Simulation summary

Calculations on Ni9CoCu2O16 (space group P-4m2, No. 115) with DFT-r2SCAN yield a maximum atom-resolved spin moment of 2.860 μB.

With DFT-PBE, we obtain for InCo2Lu2 (space group P4/mbm, No. 127) an enthalpy of formation of -0.32 eV/atom.

Calculations on VBiS4 (space group P2/m, No. 10) (with the lattice vectors of BiVSe4) with DFT (LDA) yield a magnetic moment of 0.01 μ_B/atom.

With PBE0, we obtain for NbScO4 (space group P-4m2, No. 115) (under 6 GPa pressure) a calculated E_g of 4.00 eV. Measurements on NbScO4 (monoclinic wolframite-type, P2/c) at ambient pressure find a band gap of 4.8 eV (powder, UV-vis diffuse reflectance).

With DFT (LDA), we obtain for Al2YLaO6 (space group I-42m, No. 121) (under 8 GPa pressure) a calculated lowest direct band-gap energy E_dir of 3.509 eV.

Calculations on Al5InN6 (space group R3, No. 146) with DFT-PBEsol yield an orientationally averaged effective hole mass (harmonic average) of 0.804 m_e.

With HSE06@PBE, we obtain for GeSi5N8 (space group Pm) (+1% uniaxial strain along [010]) a calculated lowest direct band-gap energy E_dir of 5.713 eV.

With DFT-PBEsol, we obtain for PbNiCu2S4 (space group I-4, No. 82) (under uniaxial strain of -1.6% in the [001] direction) a density of electronic states g(E) within roughly 0.2 eV on either side of the Fermi level of 0.646 states/eV per atom.

Calculations on Si3C (space group P3m1, No. 156) with DFT-PBEsol yield a unit cell dimension a of 3.367 angstrom, a c lattice constant of 5.918 angstrom, a density of 2.751 g/cm³ and an average distance from each atom to its closest neighbor of 2.022 angstrom.

Calculations on a nanosheet of InS (uniaxially strained by +4.5% along a shortest lattice vector) with WC (remark: without LO-TO splitting) yield an ω_max(Γ) of 287 cm⁻¹.

Calculations on L12 TiPt3 (space group Pm-3m) (-0.5% biaxial strain in the (110) plane) with DFT-PBE yield a Fermi velocity averaged over the Fermi surface of 2.791 10⁵ m/s, an E(ε) − E(0) of 0.991 meV per atom and a mean in-plane normal stress in the tension-positive convention of -2.161 GPa.

With DFT (LDA), we obtain for Pb5C3Ge2 (space group P3m1) a density of electronic states g(E) within roughly 0.2 eV on either side of the Fermi level of 0.212 states/eV per atom.

Calculations on NbHf2GeO8 (space group C2/m, No. 12) with SevenNet-0 (machine-learned potential) yield a compression modulus of 195 GPa.

Calculations on Zr3CN (space group R3c, No. 161) (+3.6% biaxial strain parallel to (0001)) with DFT-PBE yield a mean atomic volume of 15.8 Å3/atom.

With DFT-PBE, we obtain for ordered HgSe0.25Te0.75 (space group P-43m, No. 215) (under uniaxial strain of -1.2% in the [111] direction) a mean atomic volume of 35.2 Å3/atom.

With mBJ, we obtain for MgCdSSe (space group Pmm2, No. 25) an electron band mass of 0.27 m_e.